Calculations on ordered KAl1.5Ga1.5 [R3m] with PET-MAD-S 1.6 (machine-learned potential) yield an average volume per atom of 23.9 Å³ per atom.

With DFT (PBE), we obtain for zinc hexafluorostannate (ZnSnF6) [Pm] (-4.5% biaxial strain in the (100) plane) an average volume per atom of 12.9 Å³ per atom. As measured, unstrained ZnSnF6 (R-3) has a volume of 13.55 Å³/atom (diffraction).